Simulation summary

compound; symmetry; case; method; remark; result; expt.
Zn4SSe2Te; No. 160; (11-20) face, slab thickness = 10.0 Å; r²SCAN+D3(BJ); -; E_surf 0.47 J/m²; -
RhZnSn; F-43m; (110) surface, 10.7 Å film; DFT (PBEsol); -; work function Φ 4.46 eV; -
Ruddlesden–Popper Sr3Ti2O7; No. 139; substitutional lead on the strontium site (12-fold site), 1-in-12 replacement; hybrid DFT (HSE06); -; "computed largest energy gap near the Fermi level 3.446 eV; computed occupied-unoccupied gap 3.446 eV"; undoped Sr3Ti2O7 (I4/mmm): band gap 3.44 eV (powder, 295 K, diffuse reflectance)
MgYAlGe2 (magnesium yttrium aluminum germanide); No. 156; substitutional arsenic on the germanium site (next to 1 Al, 3 Mg and 3 Y), 1-in-12 replacement; rev-vdW-DF2; doubtful; electronic DOS in a window of about ±0.4 eV centered on the Fermi energy 0.184 states/eV per atom; -
ScAuGa intermetallic; No. 194; neutral antisite gallium on the scandium sublattice, 36-atom supercell, elemental reference states; hybrid DFT (HSE06); doubtful: it includes the strain energy of another functional's geometry; energy of formation 2.41 eV; -
Sc6IrSb2; P-62m; -; DFT (PBEsol); -; E_form -0.82 eV/atom; -
SbGaO3; No. 8; -; HLE17; -; m_e* 0.46 m0; -
Zr3CoAl3Sn2 intermetallic; No. 189; (10-10) face, slab thickness = 18.1 Å; DFT (r2SCAN); -; "electronic DOS in a window of about ±0.2 eV centered on the Fermi energy 0.389 states/eV per atom; spin polarization ratio near the Fermi energy 6.81 %; largest on-site spin moment 1.076 μ_B"; -